Simulation summary

Q: What does DFT (r2SCAN) give for the tungsten molybdenum nitride WMo₃N₆ (P2₁/m, no. 11)?
A: The volume per atom is 9.5 A^3/atom.

Task: estimate the hybrid DFT (HSE06) result for the strontium calcium indium nitride SrCa₂In₂N₄ (C2/m, no. 12).
Answer: computed minimum direct band gap 1.22 eV and D_calc 4.93 g/cm3

Q: What does r2SCAN+rVV10 give for the calcium tin sulfide Ca₂SnS₄ (Pbam, no. 55)?
A: The volume per atom is 22.6 A^3/atom.

Q: What does DFT (r2SCAN) give for a (110)-oriented surface of gallium oxide Ga₂O₃ (I4/m, no. 87)?
A: The surface energy per unit area is 0.64 J/m2.

Task: estimate the DFT (r2SCAN) result for Ti₂AuGa intermetallic (P4/mmm, no. 123) (remark: the magnetic order is undecided).
Answer: max. atomic moment 0.78 μB, magnetization 0.34 T, absolute DOS spin polarization at EF 29 % and FM stabilisation energy against the most favourable competing order -2 meV per magnetic atom

Task: estimate the DFT (r2SCAN) result for Sb₂O₅ (C2/c, no. 15).
Answer: volume per atom 11.5 A^3/atom
When it is measured, the volume is 11.37 Å³/atom (diffraction).

Q: What does DFT (r2SCAN) give for the manganese niobium nitride MnNb₂N₃ (Cmcm, no. 63)?
A: The D_calc is 7.41 g/cm3, the energy above the convex hull of competing phases is 30 meV per atom, the E_coh is 6.14 eV per atom and the DOS at EF is 0.05 per eV per atom.

Task: estimate the DFT (r2SCAN) result for the tantalum cobalt boride Ta₃CoB₃ (Cmcm, no. 63).
Answer: computed band gap 0.00 eV

Task: estimate the r2SCAN+U result for the thorium tungsten oxide Th₂W₂O₇ (Fd3̄m, no. 227).
Answer: bulk modulus B 204 GPa

Task: estimate the DFT (r2SCAN) result for the rhenium manganese aluminum carbide ReMn₂AlC (P4/mmm, no. 123).
Answer: magnetic moment per atom 0.00 μB/atom

Task: estimate the hybrid DFT (HSE06) result for the niobium ruthenium tin antimonide NbRu₃SnSb₃ (R3, no. 146).
Answer: computed band gap 0.00 eV

Q: What does DFT (r2SCAN) give for the lanthanum scandium hafnium oxide LaScHfO₅ (Pna2₁, no. 33)?
A: The formation energy is -3.59 eV per atom.